anatase TiO2
functional: B3LYP
theoretical E_g^dir: 4.23 eV
measured: smallest direct gap = 3.98 eV (anatase, experiment quoted from earlier work)

B2 CsAu, single point on the r2SCAN geometry
functional: HSE06 with spin-orbit coupling
theoretical E_g^dir: 1.45 eV

MnGeAs2 (I-42d)
functional: BEEF-vdW
theoretical E_g^dir: 0.86 eV

Dy2S3 (Pnma), on the r2SCAN structure
functional: DD-RSH-CAM
remark: 4f levels left out
theoretical E_g^dir: 1.69 eV
measured: band gap = 1.77 eV (orthorhombic)

3R-AgInO2
functional: optB88-vdW
theoretical E_g^dir: 0.99 eV
measured: smallest direct gap = 3.0 eV (3-layer polytype, powder, diffuse reflectance)

cubic LiH (Fm-3m), single point on the r2SCAN geometry
functional: LAK
theoretical E_g^dir: 3.92 eV

rock-salt SrS, geometry optimized at the r²SCAN+rVV10 level
functional: B3LYP
theoretical E_g^dir: 4.43 eV
measured: smallest direct gap = 4.83 eV (NaCl structure, 2 K, at X)

monoclinic In4(P2S6)3 (P21/c), geometry optimized at the r²SCAN+rVV10 level
functional: LC-ωPBE
theoretical E_g^dir: 7.64 eV

goslarite (ZnSO4·7H2O)
functional: HSE06+D3
theoretical E_g^dir: 6.92 eV

rock-salt NaF
functional: vdW-DF3-opt2
theoretical E_g^dir: 6.24 eV
measured: band gap = 11.5 eV (approximate)

tetragonal BaCuTeF (P4/nmm)
functional: revTPSS
theoretical E_g^dir: 0.89 eV
measured: band gap = 2.3 eV (298 K, bulk sample)

Cs2Cd3Te4 (Ibam), on the r2SCAN+rVV10 structure
functional: PBE0
theoretical E_g^dir: 3.12 eV
measured: band gap = 2.45 eV (direct)

orthorhombic K2AgVS4 (Fddd)
functional: r2SCANh
theoretical E_g^dir: 2.32 eV

tetragonal CuB2O4 (I-42d)
functional: HSEsol
theoretical E_g^dir: 3.70 eV
measured: optical gap = 3.8 eV (onset of charge-transfer absorption; weaker crystal-field absorption at 1.35-2.5 eV)

orthorhombic BaV2O6·H2O (P212121)
functional: rev-vdW-DF2
theoretical E_g^dir: 3.10 eV

hexagonal NaAl11O17 (P63/mmc)
functional: revPBE
theoretical E_g^dir: 4.50 eV
measured: band gap = 6.0 eV (β-alumina)